Calculated properties

Task: estimate the DFT-PBEsol result for half-Heusler ScNiSb.
Answer: volume per atom 18.2 Å³/atom

Task: estimate the PET-MAD-S 1.6 (machine-learned potential) result for CdGeAs2 [Aem2, orthorhombic].
Answer: volume per atom 25.4 Å³/atom

Q: What does DFT-PBEsol give for ordered Ba0.5Sr0.5ZrS3 [P-6m2, hexagonal]?
A: The volume per atom is 24.0 Å³/atom.

Q: What does DFT-PBE give for Ta2Nb2MoC5 [R-3m, rhombohedral]?
A: The volume per atom is 11.1 Å³/atom.

Q: What does CHGNet 0.3.0 (machine-learned potential) give for ordered Sr0.5Ba0.5ZrO3 [P4/mmm, tetragonal]?
A: The volume per atom is 15.1 Å³/atom.

Q: What does PET-OMat-S (machine-learned potential) give for MgCdCo4O6 [P3m1] (+1.5% biaxial strain in the (0001) plane)?
A: The volume per atom is 13.2 Å³/atom.

Q: What does SevenNet-l3i5 (machine-learned potential) give for Al3Ni2 [R-3m, rhombohedral] (+3% equibiaxial strain in (11-20))?
A: The volume per atom is 14.0 Å³/atom.

Measurements on YNbO4 (C2/c) at ambient pressure find a volume of 12.36 Å³/atom (diffraction).
Task: estimate the revPBE result for YNbO4 [P-4m2, tetragonal] (P = 6 GPa).
Answer: volume per atom 11.7 Å³/atom